Calculated properties

Q: What does PBEsol give for L12-ordered CoPt3 (+3% biaxial strain parallel to (001))?
A: The volume is 14.4 Å³/atom.
As measured, unstrained CoPt3 (Pm-3m) has a volume of 14.06 Å³/atom (diffraction).

Task: estimate the r2SCAN result for TiRuSi (Pnma).
Answer: density 6.783 g/cm³, mean distance to the nearest neighbour 2.486 Å, lattice constant a 6.124 Å, lattice constant b 3.974 Å, lattice constant c 7.123 Å and mean distance from the Ru site to its 12 nearest neighbours 2.723 Å

Task: estimate the LDA result for Sc4InAl (P-6m2).
Answer: calculated band gap 0.00 eV

Task: estimate the HSE06 result for LiMgLaPd2 (I-4m2) (+1.6% strain along [100], no Poisson relaxation) (remark: without LO-TO splitting).
Answer: highest zone-center phonon frequency 362 cm-1

Task: estimate the r2SCAN result for CdHg2S3 (Imm2) (on the lattice of MgHg2S3).
Answer: calculated smallest direct gap 0.407 eV

Q: What does mBEEF give for LiCu3 (Pm-3m)?
A: The formation energy is -0.07 eV/atom.

Task: estimate the r2SCAN result for Mg2Zn2STe3 (Pmm2).
Answer: mean electronic relative permittivity 5.971 and long-wavelength refractive index (mean over directions) 2.444

Task: estimate the r2SCAN result for TiPt3 (I4/mmm).
Answer: volume 15.1 Å³/atom
Experimentally, TiPt3 (P-3m1) has a volume of 14.61 Å³/atom (diffraction).

Q: What does r2SCAN give for ZrNb2 (Fmmm)?
A: The density is 7.771 g/cm³, the mean distance to the nearest neighbour is 2.861 Å and the mean distance from Zr to its 14 nearest neighbours is 3.177 Å.

Q: What does r2SCAN give for MgGeN2 (P3m1) (uniaxially strained by -2% along [0001])?
A: The energy relative to the unstrained cell is 4.234 meV/atom and the uniaxial stress, positive in tension is -5.419 GPa.

Q: What does r2SCAN give for TiNbCN (P-3m1)?
A: The volume is 10.7 Å³/atom.

Task: estimate the AM05 result for Mn4Rh4Bi3Sb (P-43m).
Answer: net magnetic moment 1.19 μB/atom

Task: estimate the HSE06 result for TiPtCu2 (P4/mmm) (in the unit cell of HfPtCu2).
Answer: density of states within about 0.2 eV of the Fermi level 0.395 states/eV per atom, spin polarisation near the Fermi level 11.91 % and largest spin moment on one atom 1.207 μB

Task: estimate the PBEsol result for Pd2Pt3Ag4 (Fmm2).
Answer: calculated band gap 0.00 eV

Q: What does PET-OMAD-S (machine-learned potential) give for Ge3Si11 (R3m)?
A: The lowest optical phonon at the zone centre (negative if imaginary) is 48.06 cm⁻¹, the mean lattice thermal conductivity at 300 K is 47.71 W/(m K), the lattice thermal conductivity across the c axis at 300 K is 53.37 W/(m K), the lattice thermal conductivity along the c axis at 300 K is 36.40 W/(m K) and the mean lattice thermal conductivity at 300 K with a single isotope of each element is 52.57 W/(m K).

Q: What does r2SCAN give for CaSn2Bi (P4/mmm)?
A: The volume is 28.2 Å³/atom.

Q: What does HISS give for Ge2AsP (I41md)?
A: The calculated band gap is 0.00 eV.

Q: What does PBEsol+D3(BJ) give for GaAl2BAs4 (R3m) (remark: doubtful: the gap is so narrow that the bands may be inverted)?
A: The hole mass (harmonic mean over directions) is 0.144 m_e.

Task: estimate the r2SCAN result for C15 ZrCr2 (Fd-3m).
Answer: density 7.219 g/cm³, mean distance to the nearest neighbour 2.658 Å, lattice constant a 7.109 Å and mean distance from the Zr site to its 16 nearest neighbours 2.980 Å
Experimentally, it has a = 7.207 Å (C15). Experimentally, ZrCr2 (phase not stated) has a density of 6.8 g/cm³.

Task: estimate the LDA result for BaBi2Te4 (R-3m).
Answer: elastic constant C13 33.57 GPa, elastic constant C33 59.44 GPa, elastic constant C44 38.44 GPa and Poisson's ratio (Hill average) 0.273

Q: What does r2SCAN give for SrCaRh2Ge2 (P4mm)?
A: The resistivity from phonons at 300 K (in the basal plane) is 44.25 μΩ cm, the resistivity from phonons at 300 K (along c) is 42.50 μΩ cm, the electron-phonon coupling constant λ is 0.532 and the electrons' mean free path at 300 K is 4.545 nm.

Q: What does SevenNet-0 (machine-learned potential) give for CoIrSb2Te2 (P21)?
A: The volume is 21.9 Å³/atom.

Task: estimate the LDA result for Ga3In2P4Sb (Cm).
Answer: volume 23.1 Å³/atom

Q: What does r²SCAN+D3(BJ)-ATM give for Li3NbO4 (I4/mmm) (+0.75% biaxial strain parallel to (110)) (remark: without LO-TO splitting)?
A: The highest zone-center phonon frequency is 698 cm-1.

Task: estimate the LDA result for AlTe (Fm-3m).
Answer: volume 23.7 Å³/atom

Task: estimate the r2SCAN result for V2WSi6 (C222).
Answer: phonon-limited resistivity at 300 K 43.7 μΩ cm

Task: estimate the TPSS result for Ta2NbIr (Fm-3m).
Answer: density of states within about 0.2 eV of the Fermi level 0.444 states/eV per atom and mean Fermi velocity 3.471 10⁵ m/s

Q: What does MS-B86bl give for Ba2SrCaS4 (P2/m)?
A: The formation energy is -2.14 eV/atom.

Q: What does HSE06 give for BaSeI (Immm)?
A: The calculated band gap is 3.15 eV.

Task: estimate the LAK result for Rb2NaBaF6 (Fm-3m) (remark: doubtful: the average over energy may be far from the value at the Fermi level itself, and can even change the other way).
Answer: density of states within about 0.2 eV of the Fermi level 1.253 states/eV per atom

Q: What does revTPSS give for TlSeS (P21/c)?
A: The calculated band gap is 0.71 eV.

Q: What does PET-MAD-S 1.6+D3(BJ) (machine-learned potential) give for AuBiW2O8 (P-1)?
A: The lowest optical phonon at the zone centre (negative if imaginary) is -29.54 cm⁻¹.